We ran DFT-HSE06 on Pb2HfO4 (P21/c, No. 14) and found that its calculated minimum direct energy gap is 3.78 eV.

When ZnScGaO4 (R3m, No. 160) is calculated with DFT-HSE06, the calculated minimum direct energy gap is 4.25 eV.

We ran DFT-HSE06 on defect chalcopyrite HgAl2Se4 (I-4, No. 82) and found that its calculated minimum direct energy gap is 2.46 eV and its calculated Eg (with SOC) is 2.32 eV.

We ran DFT-HSE06 on Na2TlSb (Fm-3m) and found that its calculated minimum direct energy gap is 0.82 eV.

When Na2Nb4O11 (R3c, No. 161) is calculated with DFT-r2SCAN, the calculated minimum direct energy gap is 3.51 eV. In the lab, Na2Nb4O11 (C2/c) shows a band gap of 3.6 eV (powder).

When Sr2HfTe4 (Pbam) is calculated with DFT-HSE06, the calculated minimum direct energy gap is 1.02 eV.

We ran DFT-HSE06 on Cs2CaI4 (I4/mmm) and found that its calculated minimum direct energy gap is 4.94 eV.

We ran DFT-HSE06 on V2O5 (Cmcm, No. 63) and found that its calculated minimum direct energy gap is 1.92 eV. Measurements on V2O5 (Pmmn) find a smallest direct gap of 2.3 eV (powder, diffuse reflectance).

When NaLiBa2Bi2 (P-6m2, No. 187) is calculated with DFT-HSE06, the calculated minimum direct energy gap is 0.98 eV.

When CuFeSe2 (I-42d, No. 122) is calculated with DFT-HSE06, the calculated minimum direct energy gap is 1.51 eV.

We ran DFT-HSE06 on WTeO5 (Cc) and found that its calculated minimum direct energy gap is 3.56 eV.

We ran DFT-HSE06 on LiSnBr3 (Cm, No. 8) and found that its calculated minimum direct energy gap is 3.28 eV.

We ran DFT-HSE06 on SrB2S4 (I422, No. 97) and found that its calculated minimum direct energy gap is 3.72 eV.

When ZrPtSn (F-43m, No. 216) is calculated with DFT-HSE06, the calculated minimum direct energy gap is 2.15 eV.

We ran DFT-HSE06 on AlTiTaO6 (P312) and found that its calculated minimum direct energy gap is 4.22 eV.

When Ga6S7 (P-3m1, No. 164) is calculated with DFT-r2SCAN, the calculated minimum direct energy gap is 1.11 eV.

When Cd2AsCl2 (C2/m, No. 12) is calculated with DFT-HSE06, the calculated minimum direct energy gap is 2.97 eV.

We ran DFT-HSE06 on Tl2BaBr4 (Pmmn, No. 59) and found that its calculated minimum direct energy gap is 3.24 eV.

When GeBr2 (P-3) is calculated with DFT-HSE06, the calculated minimum direct energy gap is 3.12 eV.

We ran DFT-HSE06 on tetragonal PbSnF4 (P4/nmm) and found that its calculated minimum direct energy gap is 4.50 eV, its density ρ is 6.44 g/cm3 and its E_hull (compound itself excluded from the hull) is 29 meV/atom. In the lab, it shows a density of 6.57 g/cm³ (tetragonal, X-ray density). In the lab, PbSnF4 (fluorite, Fm-3m) shows a band gap of 3.5 eV (quenched to room temperature).

We ran DFT-HSE06 on ZnZrNb2O8 (P2, No. 3) and found that its calculated minimum direct energy gap is 4.92 eV.

We ran DFT-HSE06 on VOBr (Pmmn, No. 59) and found that its calculated minimum direct energy gap is 2.95 eV.

We ran DFT-HSE06 on NaSnBr3 (R3c, No. 161) and found that its calculated minimum direct energy gap is 3.12 eV.

When Tl3PS4 (I-43m) is calculated with DFT-HSE06, the calculated minimum direct energy gap is 2.44 eV. As measured, Tl3PS4 (Pnma) has a band gap of 2.0 eV (from S K emission and absorption edges, error 0.2 eV, X-ray emission and absorption).

When MgHg(CO3)2 (R-3, No. 148) is calculated with DFT-r2SCAN, the calculated minimum direct energy gap is 3.44 eV.

We ran HSE06+D3 on HfPI (Pmmn, No. 59) and found that its calculated minimum direct energy gap is 0.89 eV, its density ρ is 6.89 g/cm3 and its E_hull (compound itself excluded from the hull) is 182 meV/atom.

We ran DFT-HSE06 on delafossite CuRhO2 (R-3m, No. 166) and found that its calculated minimum direct energy gap is 3.01 eV.

We ran DFT-HSE06 on delafossite CuTaN2 and found that its calculated minimum direct energy gap is 1.73 eV.

When Ba2TiPoO6 (Fm-3m, No. 225) is calculated with DFT-HSE06, the calculated minimum direct energy gap is 3.36 eV.

We ran DFT-HSE06 on RbAu(IO3)4 (P1, No. 1) and found that its calculated minimum direct energy gap is 3.59 eV. Experimentally, RbAu(IO3)4 (C2) has a band gap of 2.5 eV.

When Cs2Te4O9 (R3m, No. 160) is calculated with DFT-HSE06, the calculated minimum direct energy gap is 2.21 eV.

We ran DFT-HSE06 on LiAgO (Cmme, No. 67) and found that its calculated minimum direct energy gap is 2.79 eV.